First-principles data

bismuth sulfide (BiS2) [C2/m] by SCAN -> calculated bandgap energy 1.2 eV [measured: optical gap = 1.1 eV (at an unstated temperature, by UV-Vis-NIR spectroscopy)]
cobalt hafnium silicide (Co2HfSi2) [I4/mmm], +2.4% (001) biaxial strain by DFT (PBEsol) (remark: doubtful) -> E(ε) − E(0) 15.10 meV atom⁻¹
intermetallic Co2AgPd [P2/m], +1% strain along [001], no Poisson relaxation by DFT (PBEsol) -> ⟨d_NN⟩ 2.648 Å, shortest Ag nearest-neighbour distance 2.648 Å, maximum distance from Ag to its first-shell neighbors 2.678 Å
sinoite (Si2N2O), ε_biax = -4.5% in the (001) plane, all other strains zero by DFT (PBEsol) -> calculated smallest direct gap 5.709 eV
W2TeO9 [Cmmm] by DFT (PBE) (remark: doubtful) -> harmonic average of the effective mass of holes over crystal directions 1.696 m_0
lead zinc selenide (PbZnSe2) [P-6m2] by optB88-vdW (remark: doubtful: the gap is so narrow that the bands may be crossed or inverted) -> calculated bandgap energy 0.1 eV
intermetallic CaMgMn [Pnma] by DFT (PBE) -> mean atomic volume 25 Å3/atom
LiNbO3-type SnZnO3 by DFT (PBE) -> relative energy E_rel (reference: Cm structure) -136.6 meV atom⁻¹
Co6TiSiGe5 [P6mm], at 15 GPa by DFT (PBEsol) -> mean atomic volume 12 Å3/atom
AlAgB4C4 [P2/m] by PET-OMat-S (machine-learned potential) -> E_form 0.0 eV atom⁻¹
KLiBi2O6 [R3] by MACE-MPA-0 (machine-learned potential) (remark: without LO-TO splitting) -> ω_max(Γ) 641 cm-1
magnesium iron nickel oxide (Mg6FeNiO8) [Fm-3m] by DFT (PBE) (remark: not the ground state; doubtful) -> N(E) within ~0.4 eV of E_F 0.491 states/eV per atom, spin polarization near E_F -57.41 %
Rb2GeClI5 [I4mm], under 2 GPa pressure by DFT (PBE) -> unit-cell parameter a 7.863 Å, c-axis length 10.62 Å, D_calc 4.619 g cm⁻³, ⟨d_NN⟩ 2.902 Å, mean distance between the Ge site and its first-shell neighbors 2.337 Å
tin silicide (Sn3Si2) [R3m] by PET-OMat-S (machine-learned potential) -> stiffness matrix element C44 22.61 GPa
HfWTi2O8 [Pmmm] by DFT (PBE) -> mean atomic volume 11 Å3/atom
rock-salt SrTe, ε_biax = +3% in the (001) plane, all other strains zero by HSE06@PBE -> calculated bandgap energy 2.5 eV [measured: unstrained SrTe (Fm-3m): smallest direct gap = 3.6 eV (optical spectroscopy)]
Sr2OCl2 [Cmmm] by SCAN -> calculated bandgap energy 3.8 eV
copper indium gallium oxide (Cu2InGaO4) [P-3m1], +2% strain along [0001], no Poisson relaxation by MACE-MPA-0 (machine-learned potential) -> E(ε) − E(0) 5.266 meV atom⁻¹, σ (uniaxial, tension positive) 6.372 GPa
strontium aluminum niobium oxide (Sr2AlNbO6) [P4/mmm] by DFT (PBEsol) -> calculated smallest direct gap 1.111 eV
SnGe3Si2N8 [Pm] by PET-OMat-S (machine-learned potential) -> lowest zone-centre optic mode frequency (negative when imaginary) 89.32 cm-1
O3-TiNaS2 by DFT (PBE) -> unit-cell parameter a 3.564 Å, c-axis length 20.10 Å, D_calc 3.042 g cm⁻³, ⟨d_NN⟩ 2.579 Å [measured: a = 3.469, c = 20.58 Å (diffraction)]
NaPO3 [R3m] by rev-vdW-DF2 (remark: doubtful) -> average distance from the Na site to its 3 nearest neighbors 2.329 Å
Ge2Sb2Te5 [Cm], -2.4% uniaxial strain parallel to [010] by DFT (PBEsol) -> unit-cell parameter a 13.38 Å, b 5.863 Å, c-axis length 9.439 Å, D_calc 6.480 g cm⁻³, ⟨d_NN⟩ 2.847 Å, shortest Ge nearest-neighbour distance 2.741 Å [measured: unstrained Ge2Sb2Te5 (trigonal, P-3m1): density = 6.441 g/cm³ (X-ray density)]
1T-TaS2 by PBE+D3(BJ) -> N(E) within ~0.2 eV of E_F 0.473 states/eV per atom, average Fermi velocity 5.499 10⁵ m/s